Simulation summary

potassium gallium oxide (K2Ga4O7) in P-31m / HSE06 hybrid DFT / B (HSE06): 140 GPa / G_HSE06: 72 GPa / Young's modulus calculated with HSE06: 185 GPa
Sc-Nb-Ni-Sn compound ScNbNi2Sn2 in I-42d / HSE06 hybrid DFT / B (HSE06): 133 GPa / G_HSE06: 79 GPa / Young's modulus calculated with HSE06: 199 GPa
LN-type zinc metastannate / HSE06 hybrid DFT / B (HSE06): 196 GPa / G_HSE06: 86 GPa / Young's modulus calculated with HSE06: 225 GPa
yttrium gallium oxide (Y3GaO6) in Cmc21 / HSE06 hybrid DFT / B (HSE06): 148 GPa / G_HSE06: 69 GPa / Young's modulus calculated with HSE06: 178 GPa
magnesium cadmium zinc sulfide (Mg2CdZnS4) in I-42m / HSE06 hybrid DFT / B (HSE06): 63 GPa / G_HSE06: 23 GPa / Young's modulus calculated with HSE06: 61 GPa
SrTa2Nb2O6 in P4/mmm / HSE06 hybrid DFT / B (HSE06): 223 GPa / G_HSE06: 129 GPa / Young's modulus calculated with HSE06: 324 GPa
BiAlTeO6 in P312 / HSE06 hybrid DFT / B (HSE06): 158 GPa / G_HSE06: 79 GPa / Young's modulus calculated with HSE06: 203 GPa
Ag2HgSiTeSe3 in Cm / HSE06 hybrid DFT / B (HSE06): 45 GPa / G_HSE06: 16 GPa / Young's modulus calculated with HSE06: 42 GPa
magnesium vanadium oxide (Mg2VO3) in P-3m1 / HSE06 hybrid DFT / B (HSE06): 173 GPa / G_HSE06: 124 GPa / Young's modulus calculated with HSE06: 300 GPa
LaAlTeO6 in P-31c / HSE06 hybrid DFT / B (HSE06): 152 GPa / G_HSE06: 69 GPa / Young's modulus calculated with HSE06: 180 GPa
Zn2InPN4 in Pmn21 / HSE06 hybrid DFT / B (HSE06): 180 GPa / G_HSE06: 92 GPa / Young's modulus calculated with HSE06: 237 GPa
strontium yttrium tantalate (Sr2YTaO6) in P21/c / HSE06 hybrid DFT / B (HSE06): 149 GPa / G_HSE06: 81 GPa / Young's modulus calculated with HSE06: 206 GPa
ytterbium(II) chloride (YbCl2) in Pbca / HSE06 hybrid DFT / B (HSE06): 34 GPa / G_HSE06: 16 GPa / Young's modulus calculated with HSE06: 42 GPa
inverse trirutile Cr2WO6 / HSE06 hybrid DFT / B (HSE06): 237 GPa / G_HSE06: 121 GPa / Young's modulus calculated with HSE06: 310 GPa
chromium(II) orthosilicate (Cr2SiO4) in Fddd / HSE06 hybrid DFT / B (HSE06): 104 GPa / G_HSE06: 64 GPa / Young's modulus calculated with HSE06: 159 GPa; vs experiment: bulk modulus 93.7 GPa (single crystal, high-pressure single-crystal X-ray diffraction to 9.22 GPa)
lanthanum zirconate pyrochlore / HSE06 hybrid DFT / B (HSE06): 172 GPa / G_HSE06: 92 GPa / Young's modulus calculated with HSE06: 234 GPa; vs experiment: bulk modulus 168 GPa (powder, synchrotron XRD in a diamond anvil cell), shear modulus 94.2 GPa (pyrochlore, ceramic, 298 K, fully dense value, ultrasonic pulse-echo), Young's modulus 204.6 GPa (polycrystal, 98.75% dense, ultrasonic reflection)
gold scandium tungsten oxide (AuScW2O8) in P2/c / HSE06 hybrid DFT / B (HSE06): 144 GPa / G_HSE06: 31 GPa / Young's modulus calculated with HSE06: 87 GPa
barium indium oxide (Ba3In4O9) in R32 / HSE06 hybrid DFT / B (HSE06): 121 GPa / G_HSE06: 46 GPa / Young's modulus calculated with HSE06: 122 GPa
BeCdSi2P4 in I-4 / HSE06 hybrid DFT / B (HSE06): 91 GPa / G_HSE06: 56 GPa / Young's modulus calculated with HSE06: 140 GPa
potassium vanadium oxide (KV3O7) in C2/m / HSE06 hybrid DFT / B (HSE06): 68 GPa / G_HSE06: 37 GPa / Young's modulus calculated with HSE06: 95 GPa
indium tin telluride (InSnTe) in R-3m / HSE06+D3 / B (HSE06): 33 GPa / G_HSE06: 18 GPa / Young's modulus calculated with HSE06: 45 GPa
tetragonal barium tungstate / HSE06 hybrid DFT / B (HSE06): 59 GPa / G_HSE06: 26 GPa / Young's modulus calculated with HSE06: 67 GPa; vs experiment: bulk modulus 52 GPa (scheelite, 300 K, powder x-ray diffraction under pressure)
barium bismuth oxide (Ba3Bi2O8) in R-3m / HSE06 hybrid DFT / B (HSE06): 64 GPa / G_HSE06: 13 GPa / Young's modulus calculated with HSE06: 36 GPa
hexagonal hafnium diboride / HSE06 hybrid DFT / B (HSE06): 262 GPa / G_HSE06: 263 GPa / Young's modulus calculated with HSE06: 591 GPa; vs experiment: bulk modulus 210 GPa (298 K, derived from measured Young's and shear moduli; common value for TiB2, ZrB2 and HfB2), shear modulus 228 GPa, Young's modulus 500 GPa (298 K)
Al4SiO8 in C2/m / HSE06 hybrid DFT / B (HSE06): 205 GPa / G_HSE06: 119 GPa / Young's modulus calculated with HSE06: 299 GPa; vs experiment: Al4SiO8 (mullite, Pbam): bulk modulus 166.5 GPa (single crystal, 298 K, derived from single-crystal elastic constants, resonant ultrasound spectroscopy)
silver aluminum telluride (AgAlTe2) in I-42d / HSE06 hybrid DFT / B (HSE06): 45 GPa / G_HSE06: 18 GPa / Young's modulus calculated with HSE06: 48 GPa
Sb4AsTe7 in P-3m1 / HSE06+D3 / B (HSE06): 52 GPa / G_HSE06: 19 GPa / Young's modulus calculated with HSE06: 50 GPa
ilmenite-type ZnGeO3 in R-3 / HSE06 hybrid DFT / B (HSE06): 190 GPa / G_HSE06: 61 GPa / Young's modulus calculated with HSE06: 164 GPa
alpha-gallium oxide / HSE06 hybrid DFT / B (HSE06): 236 GPa / G_HSE06: 103 GPa / Young's modulus calculated with HSE06: 271 GPa; vs experiment: bulk modulus 220 GPa (powder, synchrotron X-ray diffraction in a diamond-anvil cell); Ga2O3 (R-3c): Young's modulus 283.4 GPa (film, (0001) face, nanoindentation); Ga2O3 (β, C2/m): shear modulus 88 GPa (Voigt average from measured single-crystal stiffnesses)
MgCdSn2P4 in I-4 / HSE06 hybrid DFT / B (HSE06): 64 GPa / G_HSE06: 31 GPa / Young's modulus calculated with HSE06: 81 GPa
Lu3AlO6 in R-3 / HSE06 hybrid DFT / B (HSE06): 174 GPa / G_HSE06: 81 GPa / Young's modulus calculated with HSE06: 210 GPa
ZnGaAsS in R3m / HSE06 hybrid DFT / B (HSE06): 72 GPa / G_HSE06: 41 GPa / Young's modulus calculated with HSE06: 103 GPa